Task: estimate the r²SCAN result for the zirconium palladium phosphide ZrPd₅P (space group No. 123).
Answer: reflectance at 450 nm 50 %, reflectance at 550 nm 60 %, reflectance at 633 nm 57 % and reflectance at 650 nm 57 %

Q: What does HSE give for the cerium protactinium titanium oxide CePaTi₂O₈ (space group No. 82)?
A: The magnitude of the largest Ce magnetic moment within atomic spheres is 0.93 μ_B.

Task: estimate the r²SCAN result for the Ti-Au-Al compound Ti₂AuAl₃ (space group No. 194).
Answer: average volume per atom 16 Å3/atom

Q: What does r²SCAN+U give for Sr₁₀Cu₅WMo₄O₃₀ (space group No. 12)?
A: The average Bader charge of Sr is 1.65 e, the average Bader charge of Cu is 1.28 e, the average Bader charge of W is 3.16 e, the average Bader charge of Mo is 2.88 e and the average Bader charge of O is -1.25 e.

Q: What does r²SCAN give for the Co-Ni-Pd compound Co₄Ni₂Pd₃ (space group No. 12)?
A: The shortest Co–Co bond length is 2.38 angstrom, the minimum cobalt–nickel bond distance d_min is 2.46 angstrom and the minimum nickel–palladium bond distance d_min is 2.50 angstrom.

Q: What does HSE give for the lanthanum copper fluoride LaCu₂F₆ (space group No. 12)?
A: The calculated bandgap energy is 0.0 eV.

Task: estimate the r²SCAN result for the barium gold germanide BaAuGe₂ (space group No. 63).
Answer: elastic tensor component C44 39.0 GPa, elastic tensor component C55 32.6 GPa and elastic tensor component C66 38.6 GPa

Task: estimate the r²SCAN result for Sr2Au6Ga (space group Fm-3m).
Answer: CIELAB lightness 86, CIELAB a* -4, b* -4 and chroma (C*ab) 6

Task: estimate the r²SCAN+U result for the manganese titanium oxide MnTiO₃ (space group No. 12).
Answer: electron band mass 2.30 m0

Task: estimate the HSE result for Na2PdC2 (space group P-3m1).
Answer: calculated minimum direct band gap 1.73 eV and calculated Eg^SOC 1.41 eV
Experiment gives it a smallest direct gap of 2.09 eV (powder, diffuse reflectance).

Task: estimate the r²SCAN result for the scandium cobalt germanide ScCoGe (space group No. 129).
Answer: resistivity–mean free path product along the worst axis 27.2 ×10⁻¹⁶ Ω m²

Task: estimate the HSE result for AcBeBrF₄ (space group No. 12).
Answer: calculated bandgap energy 5.3 eV

Task: estimate the r²SCAN result for SrRh₂(P₂O₇)₂ (space group No. 2).
Answer: elastic tensor component C45 -22.6 GPa, elastic tensor component C46 -6.4 GPa and elastic tensor component C56 7.2 GPa

Q: What does HSE give for FeHP₂O₇ (space group No. 14)?
A: The magnitude of the largest Fe magnetic moment within atomic spheres is 4.06 μ_B.

Q: What does r²SCAN+rVV10 give for the rubidium sodium cerium sulfide Rb₃NaCe₂S₆ (space group No. 12)?
A: The minimum cerium–sulfur bond distance d_min is 2.74 angstrom, the minimum sodium–sulfur bond distance d_min is 2.93 angstrom and the minimum rubidium–sulfur bond distance d_min is 3.22 angstrom.

Q: What does r²SCAN give for the titanium aluminum carbide Ti₄AlC₃ (space group No. 194)?
A: The reflection dip wavelength λ_dip is 470 nm and the reflectance at the dip is 46 %.

Q: What does r²SCAN+rVV10 give for RbKSn2Br6 (space group R3)?
A: The minimum tin–bromine bond distance d_min is 2.78 angstrom, the minimum potassium–bromine bond distance d_min is 3.30 angstrom and the minimum rubidium–bromine bond distance d_min is 3.39 angstrom.

Task: estimate the r²SCAN+rVV10 result for C15H18N2O (space group P1).
Answer: average volume per atom 9 Å3/atom

Q: What does r²SCAN+rVV10 give for SiS₂ (space group No. 14)?
A: The DOS effective mass m*_DOS (holes) is 9.6 m0, the Nv at 300 K is 7.4e+20 per cm³ and the splitting of the top two valence bands is 0.00 eV.

Task: estimate the r²SCAN result for the magnesium molybdenum boride Mg₂MoB₆ (space group No. 191).
Answer: density of states at the Fermi level 0.13 per eV per atom

Q: What does r²SCAN give for the scandium palladium phosphide Sc₃Pd₄P₄ (space group No. 71)?
A: The plasma energy ħω_p is 2.71 eV, the vF,rms is 3.98 ×10⁵ m/s, the product of electrical resistivity ρ and carrier mean free path λ is 28.7 ×10⁻¹⁶ Ω m², the minimum plasma frequency is 1.46 eV, the ωp,max is 3.60 eV and the resistivity–mean free path product along the best axis is 17.3 ×10⁻¹⁶ Ω m².

Task: estimate the r²SCAN result for the Sc-Rh-Zn-Ga compound Sc₄Rh₂ZnGa (space group No. 166).
Answer: plasma energy ħω_p 4.41 eV, vF,rms 5.39 ×10⁵ m/s, product of electrical resistivity ρ and carrier mean free path λ 14.6 ×10⁻¹⁶ Ω m², minimum plasma frequency 4.40 eV, ωp,max 4.41 eV and resistivity–mean free path product along the best axis 14.5 ×10⁻¹⁶ Ω m²

Task: estimate the r²SCAN result for the Y-Pd-Au compound YPd₄Au (space group No. 216).
Answer: plasma energy ħω_p 4.73 eV, vF,rms 5.52 ×10⁵ m/s and product of electrical resistivity ρ and carrier mean free path λ 12.2 ×10⁻¹⁶ Ω m²

Q: What does r²SCAN give for the Y-Mg-Ir compound Y₃Mg₇Ir₄ (space group No. 12)?
A: The CIELAB lightness is 81, the CIELAB a* is 0.00, the b* is 3 and the chroma (C*ab) is 3.

Task: estimate the r²SCAN result for the bismuth gallium iridium sulfide BiGaIr₂S₆ (space group No. 11).
Answer: calculated minimum direct band gap 1.39 eV and calculated Eg^SOC 0.90 eV

Q: What does r²SCAN give for the Zr-Pd-Al compound ZrPd₅Al (space group No. 123)?
A: The electron occupation of the 4d subshell per zirconium atom is 2.8, the barycentre of the filled part of the Zr 4d band referenced to the Fermi energy is -3.02 eV, the electron occupation of the 4d subshell per palladium atom is 9.3, the barycentre of the filled part of the Pd 4d band referenced to the Fermi energy is -3.17 eV, the electron occupation of the 3p subshell per aluminum atom is 2.1 and the barycentre of the filled part of the Al 3p band referenced to the Fermi energy is -3.19 eV.

Q: What does HSE give for RbCo(SeO₄)₂ (space group No. 2)?
A: The calculated bandgap energy is 2.8 eV.

Task: estimate the r²SCAN+rVV10 result for the strontium calcium gallium oxide Sr₂CaGaO (space group No. 123).
Answer: shear modulus μ 33.8 GPa, Young's modulus (Y) 82.0 GPa, Poisson's ratio ν 0.21, crystallographic density Dx 4.02 g cm⁻³, bulk modulus 47.1 GPa and elastic anisotropy index Aᵁ 0.15

Q: What does HSE give for the Cr-Ru-Ir compound CrRu₆Ir₂ (space group No. 12)?
A: The calculated bandgap energy is 0.0 eV.

Q: What does r²SCAN give for the Ru-Ir-Ga compound Ru₂IrGa₄ (space group No. 139)?
A: The elastic tensor component C11 is 320 GPa, the elastic tensor component C12 is 131 GPa, the elastic tensor component C13 is 135 GPa, the elastic tensor component C33 is 312 GPa, the elastic tensor component C44 is 105 GPa and the elastic tensor component C66 is 98.3 GPa.

Task: estimate the r²SCAN+rVV10 result for CsLaFeZr6Cl18 (space group P-31c).
Answer: average Bader charge of Cs 0.92 e, average Bader charge of La 2.14 e, average Bader charge of Fe -2.23 e, average Bader charge of Zr 1.96 e and average Bader charge of Cl -0.70 e

Task: estimate the r²SCAN with spin–orbit coupling result for MnSb₂O₄ (space group No. 135).
Answer: MAE per unit volume -0.25 MJ/m³ and magnetocrystalline anisotropy energy -0.18 meV per magnetic atom